First-principles data

Li6ZnGa2 in C2/m; PET-OMat-S (machine-learned potential); volume: 17.7 Å³ per atom
epsilon-indium sulfide; PBE; volume: 22.9 Å³ per atom; vs lab value: volume = 21.83 Å³/atom (diffraction)
InB₂N₃ in R3̄c; rev-vdW-DF2; volume: 11.1 Å³ per atom
BiInCa₄ in P4mm; PBE; volume: 34.3 Å³ per atom
In4BP5 in Cm; SevenNet-0 (machine-learned potential); volume: 22.6 Å³ per atom
B3 aluminum phosphide; MACE-MPA-0 (machine-learned potential); volume: 20.7 Å³ per atom
Cd2ZnS2Se in Imm2; Stillinger-Weber (force field); volume: 24.1 Å³ per atom
Sb₄SSeTe₄ in Pm; PET-OMat-S+D3(BJ) (machine-learned potential); volume: 29.4 Å³ per atom
ordered Si₀.₇₅Ge₀.₂₅C in P4̄3m; LDA; volume: 10.5 Å³ per atom
Sn₂Pb₄SeSTe₄ in Cm; PBEsol; volume: 30.4 Å³ per atom
sulfur in P3₂21; PET-OMAD-S+D3(BJ) (machine-learned potential); volume: 20.3 Å³ per atom; vs lab value: S (Fddd): volume = 25.76 Å³/atom (298 K, diffraction)
Mg2ZnHgSTe3 in Pmm2; r2SCAN; volume: 29.8 Å³ per atom
WTa₂N₃ in R32; PBEsol; volume: 10.5 Å³ per atom
GaAlIn₃P₅ in Cm; PBE; volume: 24.0 Å³ per atom
gamma-indium monoselenide; MACE-MPA-0+D3(BJ) (machine-learned potential); volume: 30.2 Å³ per atom
wurtzite Si₀.₅Ge₀.₅; SevenNet-l3i5 (machine-learned potential); volume: 21.9 Å³ per atom
In9AlGa2As12 in Cm; PBE+D3(BJ); volume: 27.3 Å³ per atom
ordered KI₀.₅Cl₀.₅ in P4/mmm; PBEsol; volume: 37.7 Å³ per atom
RbGaF4 in I-4m2; PET-MAD-S 1.6 (machine-learned potential); volume: 17.4 Å³ per atom
Ga₂Al₃InN₆ in Cm; PET-MAD-S 1.6 (machine-learned potential); volume: 11.5 Å³ per atom
Cu₂Pt in Immm; MACE-MPA-0 (machine-learned potential); volume: 13.3 Å³ per atom
calcium chloride in Fm3̄m; WC; volume: 24.3 Å³ per atom; vs lab value: CaCl2 (Pnnm): volume = 28.09 Å³/atom (diffraction)
GaScF₆ in R3̄; PBE; volume: 14.6 Å³ per atom
Zn₃Sc in P6₃/mmc; PET-MAD-S 1.6 (machine-learned potential); volume: 16.1 Å³ per atom